crystal  space group  case  method  remark  highest phonon wavenumber at q = 0 (without LO–TO splitting) [1/cm]  observed
Mg2PdIn  P4/mmm  -  PET-OMat-S (machine-learned potential)  without LO-TO splitting  281  -
CsKSe  F-43m  -  PET-OMat-S+D3(BJ) (machine-learned potential)  without LO-TO splitting  101  -
CrSe2  Pa-3  on the lattice of CrS2  DFT-PBEsol  without LO-TO splitting  378  -
OsAs4  No. 20  -  DFT-PBEsol  without LO-TO splitting  304  -
Sc2In3Ga3N8  No. 156  -  Hartree-Fock  without LO-TO splitting  790  -
CaPtLi2  P4/mmm  on the lattice of CaPtAu2  optPBE-vdW  without LO-TO splitting  402  -
RbBrF2  No. 194  under biaxial strain of +2% in the (0001) plane, other dimensions fixed  DFT-PBEsol  without LO-TO splitting  502  -
CaIn2O4  Cmcm  -  DFT-PBEsol  without LO-TO splitting  611  -
MgCdO2  R3m  at 4 GPa  DFT-PBEsol  without LO-TO splitting  581  -
Mg6SSe5  No. 12  -  PET-OMAD-S (machine-learned potential)  without LO-TO splitting  326  -
TlAgS  No. 187  -  DFT-r2SCAN  without LO-TO splitting  209  -
β-silicon nitride  -  -  DFT-r2SCAN  without LO-TO splitting  1069  highest zone-centre phonon = 1047 cm⁻¹ (Raman)
Ga3B3As4Sb2  No. 156  -  PET-OMat-S (machine-learned potential)  without LO-TO splitting  597  -
Pd3TeSe5  No. 146  -  DFT-r2SCAN  without LO-TO splitting  220  -
AuGaS2  No. 122  -  MACE-MPA-0 (machine-learned potential)  without LO-TO splitting  304  -
ScAg4Al  No. 216  -  DFT-r2SCAN  without LO-TO splitting  284  -
Ag3Mg2BiO6  No. 12  -  DFT-PBEsol  without LO-TO splitting  591  -
Na3SbS2Se2  No. 42  -  DFT-PBEsol  without LO-TO splitting  367  -
Au3Zn  No. 123  -  DFT-r2SCAN  without LO-TO splitting  168  -
Hf5Cd  P4/mmm  +1% uniaxial strain along [100]  DFT-PBEsol  without LO-TO splitting  144  -
211 MAX phase vanadium aluminum carbide  -  under biaxial strain of -1.5% in the (11-20) plane  DFT-r2SCAN  without LO-TO splitting  726  -
2H-tin disulfide  -  +2.4% [11-20] uniaxial strain  rev-vdW-DF2  without LO-TO splitting  323  unstrained SnS2 (P-3m1): highest zone-centre phonon = 339 cm⁻¹ (single crystal, room-temperature far-infrared reflectivity)
ordered Ba0.75Sr0.25C2  No. 5  shear strain of +3.6% between the [100] and [010] directions  DFT-PBEsol  without LO-TO splitting  1865  -
Zn2Cd2Se3Te  No. 6  -  DFT-PBEsol  without LO-TO splitting  203  -
Sr2Au4ZnAgAl4  No. 12  P = 0.5 GPa  DFT-PBEsol  without LO-TO splitting  306  -
Sr2SnO2SeS  No. 8  -  DFT-r2SCAN  without LO-TO splitting  596  -
Ga2S2Se  No. 44  -  DFT-r2SCAN  without LO-TO splitting  339  -
TaRe3  No. 129  -  DFT-PBEsol  without LO-TO splitting  192  -
Rb2SeCl4IBr  No. 107  shear strain of +1.5% between the [100] and [001] directions  DFT-PBEsol  without LO-TO splitting  264  -
strontium peroxide (SrO2)  No. 15  under biaxial strain of -2.25% in the (001) plane  DFT-r2SCAN  without LO-TO splitting  910  unstrained SrO2 (I4/mmm): highest zone-centre phonon = 865 cm⁻¹ (powder, Raman)
magnesium tantalate (MgTa2O6)  No. 136  +1.6% [110] uniaxial strain  DFT-PBEsol  without LO-TO splitting  865  -
Tl2SCl6  No. 71  -  DFT-HSE06  without LO-TO splitting  337  -